Simulation summary

t-tellurium | r2SCAN+D4 | atomic volume: 34.9 A^3/atom [experiment: volume 34.00 Å³/atom (diffraction)]
TiPdSi₂ in #31, (001) plane strained biaxially by -3% | PBE | length of lattice vector a: 3.798 Å | length of lattice vector b: 5.697 Å | c-axis lattice parameter: 5.230 Å | volumetric mass density: 6.176 g/cm^3 | average nearest-neighbour interatomic distance: 2.497 Å | minimum distance from Ti to its nearest neighbors: 2.547 Å
ordered PbZr₀.₅Ti₀.₅O₃ in #25 | PBE | atomic volume: 14.4 A^3/atom
MoPt in #164 | WC | DOS within ~0.2 eV of EF: 1.084 states/eV per atom
gamma-TiAl in P4/mmm | PBEsol | DOS within ~0.2 eV of EF: 0.928 states/eV per atom | average vF: 3.607 10⁵ m/s | Voigt–Reuss–Hill shear modulus: 72.21 GPa | Young's modulus E in the Hill approximation: 180.6 GPa | second-order elastic constant C11: 207.9 GPa | second-order elastic constant C12: 63.32 GPa [experiment: TiAl (γ, P4/mmm): shear modulus 75.7 GPa (298 K), Young's modulus 170 GPa (approximate value)]
ZnIn₆GeN₈ in #156 | LDA (remark: doubtful: it includes the strain energy of another functional's geometry) | formation enthalpy: -0.20 eV atom⁻¹
L12 PdCu₃, biaxially strained by +2% in the (001) plane, cell otherwise fixed | PBEsol | DOS within ~0.2 eV of EF: 0.387 states/eV per atom | average vF: 6.837 10⁵ m/s | strain energy Es: 10.23 meV/atom | mean biaxial stress (tension positive): 6.680 GPa
ScSbSe₂Te in #160 | PBE+D3(BJ) | formation enthalpy: -0.92 eV atom⁻¹
ordered NaBiS₁.₅Te₀.₅ in #8, -0.8% strain applied along the [100] axis | PBE | length of lattice vector a: 14.16 Å | length of lattice vector b: 4.182 Å | c-axis lattice parameter: 7.267 Å | volumetric mass density: 5.380 g/cm^3 | average nearest-neighbour interatomic distance: 2.867 Å | minimum distance from S to its nearest neighbors: 2.810 Å
TiVSi₄ in #22, under 6 GPa | PBEsol | atomic volume: 12.6 A^3/atom
FeCoMn₂ in #225 | PBE | net spin moment: 1.74 μB per atom
Zr6AlSb in P-6m2, at 7.5 GPa | CHGNet 0.3.0 (machine-learned potential) | atomic volume: 20.5 A^3/atom
Ir₂B₃ in #12, -0.75% strain applied along the [001] axis | RPBE | calculated Eg: 0.00 eV
TaNbO₅ in #12, C2/m ordered phase, 0% dissimilar pairs | HSE06@PBE | calculated Eg: 4.71 eV
hafnium disilicide in #70 | CHGNet 0.3.0 (machine-learned potential) | atomic volume: 16.5 A^3/atom [experiment: HfSi2 (Cmcm): volume 16.23 Å³/atom (diffraction)]
Sr₃Zr₂SnO₉ in #123, in the unit cell of Sr₃Ti₂SnO₉ | TPSS | calculated Eg (direct): 3.931 eV